First-principles data

| crystal | space group | case | lab value | method | remark | electron effective mass [m_0] |
|---|---|---|---|---|---|---|
| InGaP₂ | P3m1 | - | InGaP2 (alloy, F-43m): electron mass = 0.092 m_e (film, optically detected cyclotron resonance) | PBE+D3(BJ) | - | 0.07 |
| LiAgTa₂O₆ | R3 | - | - | PBEsol | - | 0.86 |
| Na₂H₂OSe | Pm | external pressure of 4 GPa | - | PBE+D3(BJ) | - | 0.34 |
| SrCdSbF | P4/nmm | - | - | LDA | - | 0.19 |
| MgCdCu₄Si₂Se₈ | Pm | - | - | PBEsol | - | 0.09 |
| MgCd₂ZnSe₄ | I-4 | +2.4% equibiaxial strain in (001) | - | PBE | - | 0.10 |
| cubic RbCdF₃ | Pm-3m | under +2.25% shear between [001] and [110] | - | PBE+SOC | - | 0.43 |
| rhodochrosite (MnCO3) | R-3c | - | - | PBE | - | 1.64 |
| GePS₃ | Pc | - | - | r2SCAN+rVV10 | - | 0.68 |
| Cd2SeS | P-4m2 | -1% uniaxial strain along [100] | - | PBEsol | - | 0.08 |
| CdZnW₂O₈ | P2 | - | - | mBJ | - | 2.86 |
| Pb₃ZrTi₂O₉ | Cmmm | - | - | PBE+U | doubtful | 0.76 |